When a Zn_{Cu} center in orthorhombic CuSc3 (space group Pnma) (site fraction 1/8) is calculated with r²SCAN, the calculated energy separation between the highest filled and lowest empty states is 0.000 eV.
We ran r²SCAN on a neutral W vacancy (6-fold site) in Ta2WAlC2 (space group P3m1) (48-atom cell, from the pure elements) and found that its formation enthalpy is -0.40 eV.
We ran r²SCAN on a S_{Te} center (site 2 of 4) in trigonal GeBi4Te7 (space group P-3m1) (site fraction 1/21) and found that its calculated maximum gap around the Fermi energy is 0.737 eV and its calculated energy separation between the highest filled and lowest empty states is 0.737 eV. Measurements on undoped GeBi4Te7 (P-3m1) find a band gap of 0.21 eV (powder, temperature dependence of resistivity in the intrinsic region).
When a slab model of the (10-11) surface of Zn2LaAs2 (thickness: approx. 10 Å, indexing: ordered cell, substitution: Ga for outermost Zn) is calculated with HSE06, the near-Fermi-level density of states (DOS, window half-width ≈ 0.2 eV) is 0.176 states/eV per atom.
When monoclinic Hg3ZnCd6Se2Te8 (space group Pm) is calculated with AK13, the directionally averaged hole effective mass (harmonic mean) is 0.271 m0.
We ran HSE06 on a tetragonal FeVTa2(110) slab (space group P4/mmm) (8.7-Å-thick slab) (remark: doubtful) and found that its work function φ is 4.55 eV.
When trigonal Cd3MgSe3Te (space group P3m1) is calculated with GGA-PBEsol (remark: without LO-TO splitting), the highest phonon wavenumber at q = 0 (without LO–TO splitting) is 254 1/cm.
When a monoclinic germania(001) slab (7.0-Å-thick slab) is calculated with r²SCAN, the electron affinity (EA) is 5.15 eV.
We ran HSE06 on a neutral In vacancy (site 3 of 3) in In7AlP8 (space group Fmm2) (32-atom cell, from the pure elements) (remark: doubtful: it includes the strain energy of another functional's geometry) and found that its formation enthalpy is 5.51 eV.
We ran HSE06 on orthorhombic Tl2KF7 (space group Cmmm) and found that its atomic volume is 16.7 Å3/atom.
When a Co_{Fe} center in double perovskite FeCa2SbO6 (site fraction 1/4) is calculated with r²SCAN (remark: not the ground state), the total spin moment m_s of the cell is 19 μ_B and the largest on-site spin moment is 4.068 μ_B.
We ran r²SCAN on monoclinic CrSc2C2 (space group C2/m) and found that its E_form is -0.49 eV/atom.
When monoclinic CdMgCa2Sr2P4 (space group Cm) is calculated with GGA-PBEsol, the directionally averaged hole effective mass (harmonic mean) is 0.381 m0, the modulus of rigidity (Hill average) is 32.45 GPa, the E_VRH is 79.85 GPa, the maximum phonon frequency at Γ (simulation cell) is 348.9 1/cm, the ΔH_mix relative to SrCaMgP2 (Cmc21) and SrCaCdP2 (Cmc21) is -0.182 meV per atom and the polycrystalline Poisson's ratio ν (Hill average) is 0.230.
When a neutral Te vacancy (site 5 of 9) in Bi5SbTe9 (space group P3m1) (45-atom cell) is calculated with r2SCAN+D3(BJ), the average outward relaxation of the first-neighbor shell around the defect is -0.134 angstrom and the maximum host-atom displacement Δr_max is 0.386 angstrom.
When the (10-10) surface of Sc2Co3Si (space group P63/mmc) (12.9 Å film) is calculated with r²SCAN, the work function φ is 3.60 eV.
When a N_{S} center in orthorhombic Fe3Sr2O3S2 (space group Pbam) (site fraction 1/8) is calculated with r2SCAN+rVV10 (remark: doubtful: it includes the strain energy of another functional's geometry), the energy of substitution is 2.78 eV.
We ran GGA-PBEsol on Mo substituting for W in WIrO6 (space group Fm-3m) (1 in 4) (remark: doubtful) and found that its spin polarisation in the vicinity of the Fermi level is 9.15 %, its total spin moment m_s of the cell is 4.745 μ_B and its largest on-site spin moment is 0.439 μ_B.
When the (100) surface of Ga2AlN2As (space group Imm2) (6.8 Å film) is calculated with r²SCAN, the surface energy γ is 0.98 J m⁻².
We ran r2SCAN+SOC on CaHf3N4 (space group P63/mmc) (remark: doubtful: it includes the strain energy of another functional's geometry) and found that its E_form is -1.84 eV/atom.
We ran r²SCAN on a Fe_{Sn}[0] center in hexagonal Sn2Al3FeY3 (space group P-62m) (27-atom simulation cell, with respect to the elemental phases) (remark: doubtful: the cells may be in different spin or electronic states, so their differences needn't come from the stated change) and found that its formation enthalpy is 2.16 eV.
When a trigonal Nb2Ta2CN(11-20) slab (space group P3m1) (6.2-Å-thick slab) is calculated with HSE06, the calculated band gap E_g is 0.00 eV.
When an orthorhombic Rh2Ti(001) slab (space group Pnma) (15.6-Å-thick slab) is calculated with r²SCAN, the near-Fermi-level density of states (DOS, window half-width ≈ 0.2 eV) is 0.635 states/eV per atom.
When an orthorhombic AlIn2P3(110) slab (space group Cmc21) (4.0-Å-thick slab) is calculated with HSE12, the IP is 6.23 eV.
When W substituting for V in Cs2AgVS4 (space group Fddd) (1 in 4) is calculated with TM, the total spin moment m_s of the cell is 1 μ_B and the largest on-site spin moment is 0.317 μ_B.